compound & space group & system & expt. & theory & remark & result \\
\hline
(100)-oriented TiGeO4 surface & #65 & film 9.6 angstroms in thickness & - & DFT (PBEsol) & - & theoretical E_g^dir 1.082 eV \\
ZrNbCN & R3m & neutral C-on-N antisite, 28-atom cell & - & r2SCAN meta-GGA & - & average outward displacement of the defect's nearest neighbors -0.035 angstrom; maximum host-atom displacement Δr_max 0.056 angstrom \\
delta-molybdenum mononitride & #186 & B_N (site 2 of 2), 1-in-16 replacement & - & DFT (PBEsol) & - & density of states N(E) averaged over approximately E_F ± 0.4 eV 0.460 states/eV per atom \\
Al5PAs3Sb & Imm2 & (010) surface, 4.1 Å film & - & HSE06 hybrid DFT & - & theoretical E_g^dir 2.153 eV \\
(111)-oriented bcc indium surface & - & film 20.4 angstroms in thickness & In (I4/mmm): mean surface energy = 0.63 J/m² (generally measured just below the melting point) & DFT (PBE) & doubtful: it includes the strain energy of another functional's geometry & E_surf 0.3 J/m² \\
Cs2HgGeCl6 & Amm2 & neutral Cl vacancy (next to 1 Ge and 1 Hg), 30-atom cell & - & r2SCAN meta-GGA & - & density of states N(E) averaged over approximately E_F ± 0.4 eV 0.052 states/eV per atom \\
Zr2NbN3 & #71 & - & - & DFT (PBE) & - & cell parameter a 3.204 angstrom; lattice parameter b 4.532 angstrom; length of lattice vector c 9.644 angstrom; volumetric mass density 7.526 g/cm3; avg. NN distance r_NN 2.256 angstrom; shortest interatomic distance d_min 2.245 angstrom \\
t-zirconium dioxide & - & - & band gap = 5.8 eV (tetragonal) & DFT (PBE) & - & theoretical widest band gap in the vicinity of the Fermi level 3.925 eV; theoretical E_gap (HOMO-LUMO) 3.925 eV \\
HfSiC2 & #156 & Si_C^× (next to 1 Hf and 3 Si), 32-atom cell, chemical potentials of the pure elements & - & SCAN & doubtful: it includes the strain energy of another functional's geometry & formation energy E_f 1.6 eV \\
ordered Mg0.5Zn0.5O & #160 & +0.8% biaxial strain in the (0001) plane ({111} of the parent cubic lattice) & - & DFT (PBE) & - & cell parameter a 3.297 angstrom; length of lattice vector c 15.82 angstrom \\
(100)-oriented SnSi2Ge3 surface & #31 & 6.2 Å thick hydrogen-passivated film & - & HSE06@PBE & - & electron affinity 3.0 eV \\
Y3Sb2As & #71 & - & - & SevenNet-l3i5 (machine-learned potential) & - & G_VRH 30.86 GPa; E_VRH 79.92 GPa; highest phonon frequency at q = 0 for the cell used in the calculation 164.0 cm^-1; alloy formation enthalpy from the Fm-3m parent compounds YSb and YAs 29.06 meV/atom; Voigt-Reuss-Hill Poisson ratio ν_VRH 0.295; polycrystalline longitudinal sound velocity 4.306 km s⁻¹ \\
(010)-oriented Ge3STe2 surface & #8 & film 8.1 angstroms in thickness & - & DFT (PBE) & - & theoretical energy gap 0.8 eV \\
germanium (Ge) & - & H_i^×, 54-atom cell, chemical potentials of the pure elements & - & PW91 & doubtful: it includes the strain energy of another functional's geometry & formation energy E_f 1.5 eV \\
(010)-oriented InSc2N3 surface & #71 & film 9.1 angstroms in thickness & - & DFT (PBEsol) & - & theoretical E_g^dir 1.342 eV \\
cubic rubidium telluride & - & - & a = 8.49 Å (powder) & DFT (PBEsol) & - & cell parameter a 8.425 angstrom \\
Mg2Ag5 & #71 & Au_Mg, with 25% gold & - & PW91 & - & density of states N(E) averaged over approximately E_F ± 0.4 eV 0.282 states/eV per atom \\
β-tin & - & - & a = 5.831, c = 3.182 Å (β), density = 7.29 g/cm³ (white tin, 288 K) & DFT (PBEsol) & - & cell parameter a 5.821 angstrom; length of lattice vector c 3.176 angstrom; volumetric mass density 7.327 g/cm3; avg. NN distance r_NN 3.017 angstrom; shortest interatomic distance d_min 3.017 angstrom \\
rock-salt strontium selenide & - & As_Se, 1-in-16 replacement & - & PET-OMat-S+D3(BJ) (machine-learned potential) & - & substitution energy E_sub 2.7 eV \\
ordered CdSe0.625Te0.375 & #8 & S_Se (site 1 of 5), 1-in-10 replacement & - & DFT (PBEsol) & - & cell parameter a 29.72 angstrom; lattice parameter b 4.400 angstrom; length of lattice vector c 7.615 angstrom; average distance from the impurity site to the 4 nearest atoms 2.568 angstrom; relative change in volume per atom -0.775 % \\
(101)-oriented CoNiSi4 surface & #123 & film 6.2 angstroms in thickness & - & PW91 & doubtful: it includes the strain energy of another functional's geometry & E_surf 1.2 J/m² \\
TiSi3O8 & #71 & - & - & DFT-LDA & doubtful: it includes the strain energy of another functional's geometry & ΔH_f -3.1 eV atom⁻¹ \\
rutile VO2 & P42/mnm & (100) surface, 9.1 Å film & - & DFT-LDA & - & avg. NN distance r_NN 1.821 angstrom; slab thickness d between the centres of the outermost atoms 8.738 angstrom; shortest interatomic distance d_min 1.740 angstrom \\
chromium sulfide bromide (CrSBr) & #59 & sheet, 2-layer slab & - & DFT-LDA & - & maximum local spin moment 3.216 Bohr magnetons \\